crystal; space group; system; measured; method; result
EuMo₂Ge₂N; P4/mmm; 151Eu Mössbauer spectrum; -; DFT-r2SCAN; "isomer shift (IS) at the Eu site relative to EuF₃ -9.1 mm/s; nuclear quadrupole coupling constant of europium -4.02 mm/s; Eu-site Vzz -3.20 ×10²¹ V/m²; Eu-site field-gradient asymmetry parameter 0.00"
CaLa₂CBi; P4/mmm; -; -; r²SCAN+rVV10; "Ca-site Vzz -9.77 ×10²¹ V/m²; Ca-site field-gradient asymmetry parameter 0.00; magnitude of the Ca quadrupole coupling constant 9.64 MHz; maximum calcium nuclear quadrupole resonance (NQR) frequency 2.07 MHz; La-site Vzz -39.3 ×10²¹ V/m²; La-site field-gradient asymmetry parameter 0.00"
RaInP; Pnma; -; -; r²SCAN+rVV10; "6d-projected local density of states at the Fermi level per eV per radium atom 0.021; 5s-projected local density of states at the Fermi level per eV per indium atom 0.018; 5p-projected local density of states at the Fermi level per eV per indium atom 0.032; 3p-projected local density of states at the Fermi level per eV per phosphorus atom 0.018"
Ba₃Pt₂Au₄; C2/m; -; -; DFT-r2SCAN; "C44 17.5 GPa; C55 24.7 GPa; C66 17.7 GPa; C15 -10.7 GPa; C25 -23.0 GPa; C35 -11.6 GPa"
LiTiO(PO4); P-1; -; volume 10.91 Å³/atom (diffraction); DFT-r2SCAN; volume 11 Å3/atom
Tb₅Sb₃; P6₃/mcm; -; -; r²SCAN+rVV10; "shortest Tb–Sb distance 3.05 Å; shortest Tb–Tb distance 3.14 Å"
Ta₂NbTe₂S₄; P3m1; -; -; r²SCAN+rVV10; magnetic moment at the Nb site -0.34 μ_B
HfZrRhCu; Amm2; -; -; DFT-r2SCAN; "ε2 at 3 eV excluding the intraband (Drude) term 14; ε2 at 5 eV excluding the intraband (Drude) term 10"
Ca₂Ir₄AlSi₃; P4̄m2; -; -; DFT-r2SCAN; "reflectance dip wavelength 500 nm; R_min at the reflectivity dip 46 %"
Y₂HfPt₉; P4/mmm; -; -; DFT-r2SCAN; "rigidity modulus 86.7 GPa; E 228 GPa; Poisson's coefficient ν 0.31; crystal density 17.4 g/cm³; bulk modulus 203 GPa; universal elastic anisotropy index 0.31"
C₁₁H₁₁NO₂; P2₁; -; -; r²SCAN+rVV10; bulk modulus K 13 GPa
PoCl; C2/m; -; -; r²SCAN+rVV10; heat of formation -0.6 eV atom⁻¹
C₁₄H₁₁Cl₃N₄O₂; P1̄; -; -; r²SCAN+rVV10; "electron occupation of the 2p subshell per carbon atom 2.6; occupied C 2p band centre relative to the VBM -5.52 eV; electron occupation of the 1s subshell per hydrogen atom 0.7; occupied H 1s band centre relative to the VBM -5.55 eV; electron occupation of the 2p subshell per oxygen atom 4.7; occupied O 2p band centre relative to the VBM -3.27 eV"
Tl₃UF₇; Cm; -; -; r²SCAN+U; "electron DOS mass mde 22 m_0; conduction band effective density of states Nc at room temperature 2.6e+21 cm⁻³; E(next same-spin CB) − E(lowest CB) 0.06 eV; energy of the opposite-spin conduction band minimum above the CBM 0.36 eV; density of states effective mass of holes 15 m_0; 300 K effective density of valence-band states NV 1.4e+21 cm⁻³"
BiMnVO₅; P1̄; -; -; r²SCAN+U; heat of formation -2.0 eV atom⁻¹
Na2LiMnAs2; Ibam; -; -; DFT-HSE06; calculated VBM–CBM gap 0.0 eV
Co₃InB; Pm3̄m; -; -; DFT-r2SCAN; "Re εr at 633 nm wavelength -2.3; imaginary part of the relative permittivity at 633 nm 17"
TaW; P2₁/m; -; -; DFT-r2SCAN; "reflectance (λ = 450 nm) 52 %; reflectance (λ = 550 nm) 54 %; reflectance (λ = 633 nm) 57 %; reflectance (λ = 650 nm) 58 %"
Cs₂Be₂AsP; Cm; -; -; r²SCAN+rVV10; heat of formation -0.6 eV atom⁻¹
CrFeNi₂; I4̄m2; -; -; DFT-r2SCAN; volume 11 Å3/atom
La₃Al₂Ge₄; C2/m; -; -; DFT-r2SCAN; "ε2 at 3 eV excluding the intraband (Drude) term 18; ε2 at 5 eV excluding the intraband (Drude) term 8.5"
TlBa2BiO6; C2/m; -; -; DFT-r2SCAN; "electron occupation of the 6s subshell per bismuth atom 1.0; occupied Bi 6s band centre relative to the VBM -8.54 eV; electron occupation of the 6p subshell per bismuth atom 1.2; occupied Bi 6p band centre relative to the VBM -3.68 eV; electron occupation of the 2p subshell per oxygen atom 5.1; occupied O 2p band centre relative to the VBM -1.51 eV"
NbMnAs; Pnma; -; -; DFT-r2SCAN; "electron occupation of the 4d subshell per niobium atom 4.5; EF-referenced center of mass of the occupied Nb 4d partial DOS -2.87 eV; electron occupation of the 3d subshell per manganese atom 5.8; EF-referenced center of mass of the occupied Mn 3d partial DOS -2.50 eV; electron occupation of the 4s subshell per arsenic atom 1.5; EF-referenced center of mass of the occupied As 4s partial DOS -12.90 eV"
Sc₁₂Co₅Ga; Immm; -; -; DFT-r2SCAN; "C11 139 GPa; C12 49.0 GPa; C13 53.3 GPa; C22 115 GPa; C23 43.9 GPa; C33 135 GPa"